Task: estimate the G0W0@HSE06 result for BiMnO3 (C2/c) (start: HSE06).
Answer: HSE06+G0W0 band gap 1.00 eV, spin-conserving Eg^dir (G0W0/HSE06) 1.01 eV, spin splitting of the conduction band edge (HSE06+G0W0) 1.16 eV and energy separation between spin-up and spin-down valence band maxima from one-shot GW on HSE06 1.81 eV
Experimentally, BiMnO3 (C2/c) has a band gap of 0.9 eV (monoclinic distorted perovskite, powder, soft X-ray emission and absorption).

Task: estimate the r2SCAN result for ScW4B (Cmcm).
Answer: atomic volume 15.3 Å3/atom

Q: What does r2SCAN give for C3Mg2Mn2 (C2/m, No. 12)?
A: The E_form is 0.16 eV atom⁻¹.

Q: What does r2SCAN+U give for Cd2Mg13Ni3O21Zn3 (Cm, No. 8) (remark: the magnetic order is undecided)?
A: The maximum atomic magnetic moment μ_max is 1.68 Bohr magnetons, the magnetization is 0.17 T and the energy advantage of parallel spin alignment over the best alternative arrangement is 0.0 meV per magnetic atom.

Task: estimate the r2SCAN+rVV10 result for AsIn2Sb (P-4m2, No. 115).
Answer: E_form -0.26 eV atom⁻¹

Q: What does r2SCAN give for Fe2Ga2Ge3 (C222) (remark: the magnetic order is undecided)?
A: The net magnetic moment μ is 0.74 μB/atom.

Task: estimate the r2SCAN+rVV10 result for Fe3Zn3As4 (Cm).
Answer: maximum atomic magnetic moment μ_max 3.02 Bohr magnetons, magnetization 0.00 T, absolute DOS spin polarization at EF 0.00 % and energy advantage of parallel spin alignment over the best alternative arrangement -117 meV per magnetic atom

Q: What does r2SCAN+rVV10 give for CsCuPoTe3 (P2_12_12_1, No. 19)?
A: The modulus of rigidity is 12 GPa and the Young's modulus of elasticity is 29 GPa.

Q: What does r2SCAN give for B6Be2Nb3Ti (P6/mmm, No. 191)?
A: The E_form is -0.84 eV atom⁻¹.

Q: What does r2SCAN+rVV10 give for AlO5W (P2_1, No. 4)?
A: The atomic volume is 10.8 Å3/atom.

Task: estimate the r2SCAN result for Nb2O5Ta (R-3, No. 148).
Answer: E_hull (compound itself excluded from the hull) 17 meV/atom and cohesive energy 7.09 eV atom⁻¹

Task: estimate the r2SCAN result for wurtzite BeSe.
Answer: bulk modulus B 79 GPa
In the lab, BeSe (F-43m) shows a bulk modulus of 92.2 GPa.

Task: estimate the r2SCAN+rVV10 result for Cu2HfMnS4 (Pc, No. 7).
Answer: calculated density 5.71 g cm⁻³ and cohesive energy 4.87 eV atom⁻¹

Task: estimate the r2SCAN result for O8TcV4 (R3m, No. 160).
Answer: modulus of rigidity 69 GPa and Young's modulus of elasticity 181 GPa

Q: What does r2SCAN+rVV10 give for In2MoO6 (Pbcn, No. 60)?
A: The modulus of rigidity is 58.7 GPa and the Young's modulus of elasticity is 158 GPa.

Q: What does r2SCAN+U give for CuMnO5Y2 (Pmn2_1, No. 31)?
A: The calculated density is 5.05 g cm⁻³ and the E_hull (compound itself excluded from the hull) is 15 meV/atom.

Q: What does vdW-DF-cx give for Ac2I3N (P-1, No. 2) (NSP calculation)?
A: The calculated density is 6.90 g cm⁻³.

Q: What does r2SCAN give for double perovskite Ba2MoO6Y?
A: The net magnetic moment μ is 0.10 μB/atom.

Q: What does r2SCAN give for HfZrTiMo3 (P-6m2)?
A: The E_form is -0.13 eV atom⁻¹.

Task: estimate the r2SCAN result for Mn2ZnGa (P4/mmm).
Answer: E_form -0.15 eV atom⁻¹

Task: estimate the r2SCAN+rVV10 result for BiO6Y3 (Ibca, No. 73).
Answer: calculated density 6.18 g cm⁻³, E_hull (compound itself excluded from the hull) 44 meV/atom and cohesive energy 6.51 eV atom⁻¹

Task: estimate the r2SCAN result for Cu5Si2 (P2_1/m, No. 11).
Answer: net magnetic moment μ 0.00 μB/atom

Task: estimate the r2SCAN+rVV10 result for B2GeSe5 (Pbcn, No. 60).
Answer: atomic volume 25.6 Å3/atom

Task: estimate the r2SCAN result for Ga2MnO2Ru3Zr6 (Imm2, No. 44).
Answer: modulus of rigidity 91 GPa and Young's modulus of elasticity 233 GPa

Q: What does r2SCAN+rVV10 give for MnTe4Y2 (Fd-3m, No. 227)?
A: The net magnetic moment μ is 0.00 μB/atom.

Q: What does r2SCAN+rVV10 give for the (51-2) surface of CuCdAlTe3 (Cm)?
A: The E_surf is 0.47 J/m².

Task: estimate the GW (G0W0@r2SCAN) result for K3N5Si3 (P-1, No. 2).
Answer: calculated bandgap 4.43 eV

Q: What does an optimally tuned hybrid (PBE-based) give for AgAlO2 (P63/mmc)?
A: The short-range HFX fraction αSR (tuned) is 32.5 % and the Wannier function spread (tuning orbital) is 0.94 Å².

Q: What does r2SCAN give for InLa2Mg (F-43m, No. 216)?
A: The calculated bandgap is 0.00 eV.

Q: What does r2SCAN give for the (210) surface plane of Fe9Si (P4/mmm, No. 123)?
A: The E_surf is 2.39 J/m².

Q: What does r2SCAN give for Ir4Mg2RuY2Zn3 (Pm, No. 6)?
A: The calculated density is 10.63 g cm⁻³, the E_hull (compound itself excluded from the hull) is 31 meV/atom, the cohesive energy is 4.78 eV atom⁻¹ and the electronic DOS g(EF) is 0.41 per eV per atom.

Task: estimate the r2SCAN result for Na2NiO5Sc2 (R3m, No. 160).
Answer: atomic volume 11.2 Å3/atom